First-principles data

Compound & Space group & System & Functional & Mean atomic volume [Å3/atom] & experimental value \\
\hline
VRu3Ir3 & P63/m & - & r²SCAN & 13.7 & - \\
GeAs & C2/m, No. 12 & - & r²SCAN & 25.9 & - \\
MgAs2O6 & P4_2/mnm, No. 136 & - & r2SCAN+rVV10 & 9.3 & - \\
RuSn16Ca15O48 & R3, No. 146 & - & B3LYP & 13.7 & - \\
SrLa3Al4O12 & Im-3m & - & r²SCAN & 10.9 & - \\
V2Ta7KC9 & P4/mmm, No. 123 & - & r²SCAN & 12.0 & - \\
GaZr2N & P6_3/mmc, No. 194 & - & r²SCAN & 16.1 & - \\
Al6In8Ba3Si6O35F2 & C2, No. 5 & - & r²SCAN & 13.8 & - \\
CdTi2Sb3 & P-4m2, No. 115 & - & r²SCAN & 21.6 & - \\
PdCo & P-3m1, No. 164 & - & r²SCAN & 13.1 & - \\
Ni2LaB2C & I4/mmm, No. 139 & - & r²SCAN & 11.6 & - \\
KNaY2ZrSb2Cl2 & P4/nmm & - & r²SCAN & 27.7 & - \\
AlNi & Pnma, No. 62 & - & r²SCAN & 11.9 & AlNi (Pm-3m): volume = 11.96 Å³/atom (diffraction) \\
CdNH3F2 & Cm, No. 8 & - & r2SCAN+D4 & 10.0 & - \\
BaB4O7 & Pmn2_1, No. 31 & - & r²SCAN & 8.9 & - \\
PaCu2RbS4 & C2/m, No. 12 & - & r²SCAN & 24.3 & - \\
LuScMg4Rh4 & Amm2 & - & r²SCAN & 17.8 & - \\
Au2Zr & I4/mmm, No. 139 & non-spin-polarized & r²SCAN & 18.7 & - \\
GaRu2Sm3Ge2 & Cmcm, No. 63 & - & r²SCAN & 21.3 & - \\
HgNa4Te2 & P4/mmm, No. 123 & - & r²SCAN & 29.7 & - \\
Sn2Cu3Si3P6 & I-43m, No. 217 & - & r2SCAN+rVV10 & 17.8 & - \\
IrRh3Bi4SrBa7O20 & P1, No. 1 & - & r2SCAN+rVV10 & 15.9 & - \\
HfPb2O6 & Pbcn, No. 60 & - & r2SCAN+rVV10 & 13.1 & - \\
LuAlS3 & P-3m1 & - & r2SCAN+rVV10 & 22.8 & - \\